BiSI [Pnma], (010) surface plane, thickness t = 6.2 Å by HSE06@PBE => conduction band minimum below the vacuum level 3.79 eV; vs observed: BiSI (Pnma): electron affinity = 4.3 eV (film, nanostructure, UPS ionisation energy minus optical gap)
tetragonal SnO, two-dimensional structure, layer count 1 by revPBE+D3(BJ) => conduction band minimum below the vacuum level 2.22 eV; vs observed: SnO (P4/nmm): electron affinity = 3.8 eV (printed film about 4 nm thick, UPS)
InGaSSe [R3m], two-dimensional structure, 3 layers thick by PBE0@PBE (remark: doubtful) => conduction band minimum below the vacuum level 4.20 eV
Te, film with its surfaces parallel to the (101̄1) planes, ca. 10 Å thick, outermost tellurium exchanged for sulfur by LDA => conduction band minimum below the vacuum level 5.25 eV
ferroelectric LiTaO₃ [R3c], (112̄0) surface plane, thickness t = 5.1 Å by HSE06@PBE => conduction band minimum below the vacuum level 1.84 eV
Janus SnSSe [P3m1], sheet, 3 layers by PBE+D3(BJ) (remark: doubtful) => conduction band minimum below the vacuum level 5.01 eV
α-quartz SiO₂, (0001) surface plane, thickness t = 12.9 Å by PBEsol => conduction band minimum below the vacuum level 4.71 eV; vs observed: SiO2 (phase not stated): electron affinity = 0.9 eV
Si2CN4 [Aea2], (100) surface, 11.0 Å film by PBEsol => conduction band minimum below the vacuum level 2.90 eV
cubic BN, (110) surface plane, thickness t = 5.1 Å by PBE0@PBE => conduction band minimum below the vacuum level 3.06 eV; vs observed: BN (cubic, F-43m): electron affinity = -0.3 eV
Al8Te4SeS3, neutral Se-on-Te antisite (site 1 of 2) in a sheet, 32-atom cell by PBEsol (remark: doubtful) => conduction band minimum below the vacuum level 3.92 eV
Al₃PAs₂ [P3m1], (112̄0) surface plane, thickness t = 4.0 Å by PBE => conduction band minimum below the vacuum level 3.71 eV
rhombohedral Bi₂Te₃ [R3̄m], two-dimensional structure, layer count 1 by PBEsol => conduction band minimum below the vacuum level 4.50 eV; vs observed: Bi2Te3 (R-3m): electron affinity = 5.2 eV
MgCd₂ZnS₂O₂ [Amm2], (110) surface plane, thickness t = 8.7 Å by PBEsol => conduction band minimum below the vacuum level 4.43 eV
In₂AlSb₂As [P3m1], (112̄0) surface plane, thickness t = 8.9 Å by HSE03 => conduction band minimum below the vacuum level 3.80 eV
MgZn₂O₃ [Imm2], (010) surface plane, thickness t = 9.8 Å by PBE => conduction band minimum below the vacuum level 4.35 eV
beta-Li₃Sb, (110) surface plane, thickness t = 13.9 Å by optB88-vdW => conduction band minimum below the vacuum level 2.95 eV; vs observed: Li3Sb (hexagonal, P63/mmc): electron affinity = 2.9 eV (n-type photocathode)
rhombohedral Sb₂Se₃, two-dimensional structure, 3 layers thick by HSE06 => conduction band minimum below the vacuum level 4.89 eV; vs observed: Sb2Se3 (Pnma): electron affinity = 4.15 eV
InTe [P6̄m2], two-dimensional structure, 2 layers thick by optB86b-vdW => conduction band minimum below the vacuum level 4.23 eV
B2NP [P3m1], (11-20) surface, 5.8 Å film by HSE06@PBE => conduction band minimum below the vacuum level 4.09 eV
open-framework Si (Si24), (001) surface plane, slab thickness 6.4 Å, H-passivated by AM05 => conduction band minimum below the vacuum level 3.72 eV
CdHgTe2 [R3m], (11-20) surface, 4.6 Å film by HSE06 => conduction band minimum below the vacuum level 3.29 eV
SnGeO₄ [P2₁/c], (001) surface plane, thickness t = 7.4 Å by PBE+D3(BJ) => conduction band minimum below the vacuum level 6.42 eV
GeSc₂SeTe₃ [Imm2], (010) surface plane, thickness t = 8.8 Å by revPBE => conduction band minimum below the vacuum level 3.95 eV
ZrSSe [R3m], two-dimensional structure, 2 layers thick by LDA (remark: doubtful) => conduction band minimum below the vacuum level 5.88 eV